{"compound": "Sc₂TaNbO₈", "space_group": "P2, monoclinic", "system": "ε_[001] = -2.25%, uniaxial", "method": "r²SCAN", "distance from O to its farthest first-shell neighbor [angstrom]": 2.211, "mean ε_trans [%]": 0.701}
{"compound": "ZnV2O6", "space_group": "C2", "system": "at 20 GPa", "experiment": "ZnV2O6 (C2) at ambient pressure: volume 11.07 Å³/atom (diffraction)", "method": "PET-MAD-S 1.6+D3(BJ) (machine-learned potential)", "mean atomic volume [Å³/atom]": 9}
{"compound": "ordered Ga₂Se₀.₅Te₂.₅", "space_group": "Cm, monoclinic", "system": "at 4 gigapascals", "method": "r2SCAN+D3(BJ)", "density of electronic states g(E) within roughly 0.2 eV on either side of the Fermi level [states/eV per atom]": 0.217}
{"compound": "Al2PAs", "space_group": "R3m", "method": "PBEsol", "wavenumber of the lowest-lying optical phonon at the Brillouin zone centre (negative if imaginary) [1/cm]": 85.25, "one-third of the trace of the high-frequency dielectric tensor": 8.899, "directionally averaged long-wavelength refractive index": 2.983, "birefringence Δn (ne − no)": 0.000}
{"compound": "CoP", "space_group": "P6₃/mmc, hexagonal", "experiment": "CoP (Pnma): density 6.402 g/cm³ (x-ray)", "method": "r²SCAN", "ρ [g/cm3]": 6.372, "mean NN distance [angstrom]": 2.279, "a-axis length [angstrom]": 3.345, "c-axis lattice parameter [angstrom]": 4.835, "mean P-site bond distance (CN = 6) [angstrom]": 2.279}
{"compound": "ordered MoS₀.₂₅Se₁.₇₅", "space_group": "Pm, monoclinic", "system": "ε_[100] = -1.2%, uniaxial", "method": "rVV10", "remark": "doubtful", "electron band mass [m₀]": 0.50}
{"compound": "Mn₂FeNi₃", "space_group": "Pmmm, orthorhombic", "system": "ε_[100] = -2%, uniaxial", "method": "MEAM (force field)", "mean atomic volume [Å³/atom]": 12}
{"compound": "ordered Ge₀.₁₂₅Si₀.₈₇₅", "space_group": "P-43m, cubic", "system": "+2% strain along [111], no Poisson relaxation", "method": "GFN1-xTB (tight binding)", "remark": "without LO-TO splitting", "highest-frequency Γ mode without LO–TO splitting [1/cm]": 426}
{"compound": "ordered Zr₀.₅Ti₀.₅N", "space_group": "R-3m, rhombohedral", "method": "PBE", "a-axis length [angstrom]": 3.140, "c-axis lattice parameter [angstrom]": 15.30, "ρ [g/cm3]": 6.372, "mean NN distance [angstrom]": 2.194, "shortest center-to-vertex distance in the Zr coordination polyhedron [angstrom]": 2.264, "distance from Zr to its farthest first-shell neighbor [angstrom]": 2.264}
{"compound": "ordered KAl₁.₅Ga₁.₅", "space_group": "R3m, rhombohedral", "method": "r²SCAN", "remark": "doubtful: it includes the strain energy of another functional's geometry", "formation energy per atom [eV atom⁻¹]": 0.4}
{"compound": "Hf₂Ni", "space_group": "I4/mcm, tetragonal", "method": "LDA", "formation energy per atom [eV atom⁻¹]": -0.4}
{"compound": "rock salt MgS", "space_group": "Fm-3m, cubic", "system": "(001) in-plane biaxial strain of +1%", "method": "GLLB-SC", "electron band mass [m₀]": 0.40}
{"compound": "La₂FeAlO₆", "space_group": "R-3, rhombohedral", "system": "ε_[0001] = -1.5%, uniaxial", "method": "PBEsol", "a-axis length [angstrom]": 5.513, "c-axis lattice parameter [angstrom]": 12.80, "ρ [g/cm3]": 6.752, "mean NN distance [angstrom]": 2.009, "shortest center-to-vertex distance in the O coordination polyhedron [angstrom]": 1.894, "distance from O to its farthest first-shell neighbor [angstrom]": 1.998}
{"compound": "MgSnN2", "space_group": "P-6m2", "method": "PBEsol", "remark": "doubtful", "density of electronic states g(E) within roughly 0.2 eV on either side of the Fermi level [states/eV per atom]": 0.049}
{"compound": "Sn₃SiGe₅C₉", "space_group": "P31m, trigonal", "system": "(0001) in-plane biaxial strain of +1%", "method": "SevenNet-0 (machine-learned potential)", "mean atomic volume [Å³/atom]": 14}
{"compound": "geikielite (MgTiO3)", "space_group": "R-3", "system": "-1% biaxial strain in the (0001) plane", "method": "PBE", "remark": "doubtful", "harmonic average of the effective mass of holes over crystal directions [m₀]": 2.529}